DFT results

Crystal  Symmetry  Case  measured  Theory  Result
rock-salt CrTe  -  -  -  r²SCAN  formation energy -0.36 eV per atom
orthorhombic In₁₈O₁₉  Imm2, #44  (3 1 0) surface plane  -  r²SCAN  E_vac − E_VBM 5.54 eV
trigonal Be₃TeSe₂  P3₁, #144  -  -  r2SCAN+rVV10  shear elastic modulus 51 GPa; Young modulus 125 GPa
trigonal LaCuZnP₂  P3m1, #156  -  -  r²SCAN  crystal density 5.66 g/cm3; formation energy with respect to competing phases -32 meV/atom; cohesive energy (E_coh) 4.13 eV per atom
triclinic Li₂Cd₃GeTe₃Se₂S  P1, #1  -  -  r2SCAN+rVV10  Young modulus 42 GPa
AlZr6N4  Cmcm  -  -  r²SCAN  electron-phonon resistivity at 300 K 66.8 micro-ohm cm
orthorhombic Ti₃GeO₈  C222, #21  -  -  HSE  computed band gap Eg 4.05 eV
rhombohedral Cu₃BO₃  R3̄c, #167  (0001) surface plane  -  r2SCAN+U  surface energy 0.49 J m-2
tetragonal Ag₂InAlTe₄  I4̄, #82  -  -  r²SCAN  crystal density 5.56 g/cm3; formation energy with respect to competing phases 0 meV/atom; cohesive energy (E_coh) 3.01 eV per atom
triclinic Y₂Sc₂Te₂Se₃S₂  P1̄, #2  temperature: 600, bands: hse06, carriers: holes, doping: 19  -  perturbation theory (r2SCAN)  optical dielectric constant (AMSET input) 31.3
rhombohedral AgBiSe2  R-3m  -  AgBiSe2 (P-3m1): band gap = 0.6 eV (at an unstated temperature)  HSE  computed band gap Eg 0.75 eV
Lu2ScAlB2TeO12  R3  temperature: 300  -  Boltzmann equation in PET-MAD, on a structure that the potential relaxed and DFT didn't  κC/(κP + κC) at 300 K (phonon BTE, ML potential) 3.85 %; 4-phonon scattering normalised by total scattering for heat-transporting modes at 300 K (phonon Boltzmann equation, MLFF) 3.8 %; phonon mean free path at 50% cumulative lattice thermal conductivity at 300 K (BTE, machine-learning potential) 53.3 nm; κL along a at 300 K (MLIP, BTE) 7.77 W/mK; κL along b at 300 K (BTE, MLIP) 7.77 W/mK; κL,c(300 K) from MLIP + phonon BTE 5.78 W/mK